Calculated properties

formula, space group, system, lab value, method, result
SnFe₃Ge₂, "P6/mmm, No. 191", -, -, DFT-r2SCAN, shear modulus 60 GPa; elastic modulus 153 GPa
AlGaCdSe₄, "I4̄, No. 82", -, -, DFT-HSE06, computed bandgap energy 2.7 eV
(112̄)-oriented Fe₁₃Ge₂ surface, "P1̄, No. 2", -, -, DFT-PBEsol, work function 4.9 eV
Li6CrH8, Fm-3m, -, -, DFT-r2SCAN, D_calc 1.27 g cm⁻³; formation energy with respect to competing phases 41 meV/atom; cohesion energy 2.47 eV atom⁻¹; DOS at the Fermi level 0.10 per eV per atom
ZnKAs, "P6₃/mmc, No. 194", -, -, DFT-r2SCAN, E_form -0.6 eV atom⁻¹
V₄Sr₄O₁₁, "C2/m, No. 12", -, -, DFT-HSE06, cell volume per atom 12 Å^3/atom
Mn5Co6Ge, P-3m1, (11-20) surface, -, DFT-r2SCAN, work function 4.4 eV
double perovskite MoMgBa₂O₆, -, -, "band gap = 2.7 eV (powder, diffuse reflectance)", DFT-HSE06, computed bandgap energy 3.5 eV
(130)-oriented Ta₄N₅ surface, "I4/m, No. 87", -, -, DFT-r2SCAN, work function 3.1 eV
double perovskite Cs2AgInF6, Fm-3m, -, -, r²SCAN+rVV10, net magnetization 0.0 μ_B/atom
AlFeLiH₆, "R3, No. 146", -, -, DFT-r2SCAN, cell volume per atom 7 Å^3/atom
Ga₂Ca₃O₆, "I4/mmm, No. 139", -, -, DFT-HSE06, computed bandgap energy 3.3 eV
beta-K₂Te₂, "P6₃/mmc, No. 194", -, -, r²SCAN+rVV10, net magnetization 0.0 μ_B/atom
Ruddlesden-Popper Sr3Mo2O7, I4/mmm, -, -, DFT-r2SCAN, shear modulus 74.5 GPa; elastic modulus 193 GPa
(111̄)-oriented ordered CuGaSe₁.₅S₀.₅ surface, "C2, No. 5", -, -, DFT-r2SCAN, surface formation energy 0.4 J m-2
Rb₄U₃O₁₆As₂, "P2₁/m, No. 11", -, -, r²SCAN+rVV10, shear modulus 27 GPa; elastic modulus 66 GPa